Task: estimate the optB88-vdW result for NbSi2 (niobium disilicide) in I4/mmm (in the unit cell of WSi2).
Answer: lowest optical phonon at the zone centre (negative if imaginary) 284.4 cm⁻¹

Q: What does PET-MAD-S 1.6 (machine-learned potential) give for PbZnS2 in Pmmn?
A: The lowest optical phonon at the zone centre (negative if imaginary) is -153.2 cm⁻¹.

Task: estimate the PBE result for ZrRuN2 in R-3m.
Answer: lowest optical phonon at the zone centre (negative if imaginary) 102.4 cm⁻¹

Task: estimate the PBEsol result for RbCs2I3 in I4/mmm (+3% [001] uniaxial strain).
Answer: lowest optical phonon at the zone centre (negative if imaginary) 20.52 cm⁻¹

Task: estimate the PET-OMAD-S (machine-learned potential) result for ordered W0.375Mo0.625 in C2/m.
Answer: lowest optical phonon at the zone centre (negative if imaginary) 115.5 cm⁻¹

Task: estimate the PBE+D3(BJ) result for Pb2RbI5 in I4/mcm.
Answer: lowest optical phonon at the zone centre (negative if imaginary) 24.51 cm⁻¹

Q: What does MACE-MPA-0 (machine-learned potential) give for NaLaTi2O6 in I-42m?
A: The lowest optical phonon at the zone centre (negative if imaginary) is -95.23 cm⁻¹.

Task: estimate the PET-OMat-S (machine-learned potential) result for SbGa4P3As2 in R3m.
Answer: lowest optical phonon at the zone centre (negative if imaginary) 11.61 cm⁻¹

Q: What does PBEsol give for perovskite potassium magnesium trifluoride (uniaxial [110] strain of +3%, laterally clamped)?
A: The lowest optical phonon at the zone centre (negative if imaginary) is 124.2 cm⁻¹, the mean electronic relative permittivity is 2.084 and the long-wavelength refractive index (mean over directions) is 1.444.
Measurements on unstrained KMgF3 (Pm-3m) find an electronic permittivity of 1.85 (single crystal, infrared reflectivity at room temperature) and a refractive index of 1.392 (at 589 nm).

Task: estimate the PBE+D3(BJ) result for 1T-hafnium diselenide (+0.8% biaxial strain parallel to (0001)).
Answer: lowest optical phonon at the zone centre (negative if imaginary) 94.94 cm⁻¹

Task: estimate the MACE-MPA-0 (machine-learned potential) result for NiCo2MnB4 in Pm.
Answer: lowest optical phonon at the zone centre (negative if imaginary) 162.1 cm⁻¹

Task: estimate the PBEsol result for ordered Ge0.25Si0.75 in R3m (-1.5% biaxial strain parallel to (0001)).
Answer: lowest optical phonon at the zone centre (negative if imaginary) 89.38 cm⁻¹

Task: estimate the rev-vdW-DF2 result for a sheet of Sb2Se2Te (+3% biaxial strain in its plane).
Answer: lowest optical phonon at the zone centre (negative if imaginary) 43.37 cm⁻¹

Q: What does PBEsol give for ordered Cd0.5Zn0.5S0.5Se0.5 in R3m (+1% equibiaxial strain in (0001), other strain components zero)?
A: The lowest optical phonon at the zone centre (negative if imaginary) is 47.26 cm⁻¹.

Q: What does PBEsol give for ordered Mg0.5Zn0.5Se in P3m1?
A: The lowest optical phonon at the zone centre (negative if imaginary) is 50.05 cm⁻¹ and the mean electronic relative permittivity is 5.978.

Task: estimate the PET-OMat-S (machine-learned potential) result for AlLa3 in Pm-3m.
Answer: lowest optical phonon at the zone centre (negative if imaginary) 33.83 cm⁻¹

Q: What does PET-OMAD-S (machine-learned potential) give for NaCl-type hafnium monocarbide (+2% biaxial strain parallel to (001))?
A: The lowest optical phonon at the zone centre (negative if imaginary) is 331.2 cm⁻¹.

Task: estimate the PBEsol result for ReVSr2O6 in Fm-3m.
Answer: lowest optical phonon at the zone centre (negative if imaginary) 86.29 cm⁻¹

Task: estimate the PBE result for a sheet of InBiPBr (+2% biaxial strain in its plane).
Answer: lowest optical phonon at the zone centre (negative if imaginary) 50.65 cm⁻¹

Task: estimate the LDA result for PtS in P42/mmc.
Answer: lowest optical phonon at the zone centre (negative if imaginary) 108.5 cm⁻¹

Q: What does SevenNet-0+D3(BJ) (machine-learned potential) give for ordered Hf0.5Zr0.5O2 in P-4m2 (-2% biaxial strain parallel to (001))?
A: The lowest optical phonon at the zone centre (negative if imaginary) is 94.64 cm⁻¹.

Q: What does LDA give for CdHgTe2 in P3m1?
A: The lowest optical phonon at the zone centre (negative if imaginary) is 22.12 cm⁻¹.

Q: What does MACE-MPA-0 (machine-learned potential) give for ordered HgSe0.25Te0.375S0.375 in Pm?
A: The lowest optical phonon at the zone centre (negative if imaginary) is 18.13 cm⁻¹.

Task: estimate the r2SCAN result for a 2D form of CaH2O2.
Answer: lowest optical phonon at the zone centre (negative if imaginary) 248.4 cm⁻¹